First-principles data

| Compound | Space group | Case | Method | Remark | Result | experiment |
|---|---|---|---|---|---|---|
| Pb₃S₃Se₂Sn₂ | Cm, no. 8 | neutral S on the Se site (SSe) (next to 3 Pb and 3 Sn), 30 atoms per supercell | B3PW91 | doubtful: the cells may differ in a second way, such as a distortion that only some of them made, so their differences needn't come from the stated change | computed widest DOS gap near the Fermi level E_F 0.868 eV; computed HOMO-LUMO energy gap ΔE_HL 0.868 eV | - |
| Mg2Cd2HgTe5 | C2 | neutral Hg-on-Cd antisite, 30-atom cell | DFT-HSE06 | - | computed widest DOS gap near the Fermi level E_F 1.718 eV; computed HOMO-LUMO energy gap ΔE_HL 1.718 eV | - |
| Ge₂O₅Sr | C2/c, no. 15 | Sr-site Lu (LuSr), 1 in every 4 substituted | DFT-r2SCAN | - | computed widest DOS gap near the Fermi level E_F 2.932 eV; computed HOMO-LUMO energy gap ΔE_HL 0.000 eV | - |
| Sn₂PtS₆ (tin platinum sulfide) | - | 2D slab | HSE12 | - | computed widest DOS gap near the Fermi level E_F 2.888 eV; computed HOMO-LUMO energy gap ΔE_HL 2.888 eV | - |
| I₂S₂Zr | - | 2D slab | HSE12 | - | computed widest DOS gap near the Fermi level E_F 2.721 eV; computed HOMO-LUMO energy gap ΔE_HL 2.721 eV | - |
| chalcopyrite MgSiAs2 | I-42d | - | DFT (LDA) | - | computed widest DOS gap near the Fermi level E_F 1.127 eV; computed HOMO-LUMO energy gap ΔE_HL 1.127 eV | optical gap = 1.83 eV (at an unstated temperature) |
| LiNbO2 | P63/mmc | Pd substituting for Nb, 1 in 8 | DFT-HSE06 | doubtful: the run may have ended in a false, metastable or unconverged electronic or spin state | computed widest DOS gap near the Fermi level E_F 0.339 eV | - |
| Mg₂AgInS₄ (magnesium silver indium sulfide) | Cm, no. 8 | neutral Ag self-interstitial (Agᵢ), 32 atoms per supercell | DFT-HSE06 | - | computed widest DOS gap near the Fermi level E_F 1.083 eV; computed HOMO-LUMO energy gap ΔE_HL 0.000 eV | - |